Calculated properties

DFT (PBEsol) gives ordered CdS₀.₆Te₀.₄ (I4̄m2) a mean atomic volume of 28 Å³ per atom.
vdW-DF2 gives CeMg2Si2-type Pd₂BaAs₂ a mean atomic volume of 25 Å³ per atom.
DFT-LDA gives Y6In2O (Fm-3m) a mean atomic volume of 23 Å³ per atom.
DFT-LDA gives AuSnIn2 (Pm) a mean atomic volume of 24 Å³ per atom.
r2SCAN meta-GGA gives Sn₂Zn₂As₃Sb (C2) ((001) biaxial strain, ε = -0.8%) a mean atomic volume of 27 Å³ per atom.
PET-MAD-S 1.6 (machine-learned potential) predicts that In₃Ga₂As₃Sb₂ (Imm2) has a mean atomic volume of 29 Å³ per atom.
HSE06 hybrid DFT predicts that SnLa₄Se₂S (I4/mmm) has a mean atomic volume of 29 Å³ per atom.
DFT (PBEsol) gives CoNiCuSn2 (P3m1) a mean atomic volume of 15 Å³ per atom.
DFT (PBEsol) gives Al₃PAs₂ (P3m1) (uniaxial strain ∥ [11̄00]: +2%) a mean atomic volume of 22 Å³ per atom.
HSE12 gives ZnNiPdCa₂ (Imm2) (at a pressure of 20 GPa) a mean atomic volume of 17 Å³ per atom.
DFT (PBEsol) gives Co₂Mo (Cmcm) (at a pressure of 15 GPa) a mean atomic volume of 11 Å³ per atom.
r2SCAN+SOC gives WC-type MoP (uniaxial strain ∥ [11̄00]: +1.6%) a mean atomic volume of 15 Å³ per atom. Experimentally, unstrained MoP (P-6m2) has a volume of 14.35 Å³/atom (diffraction).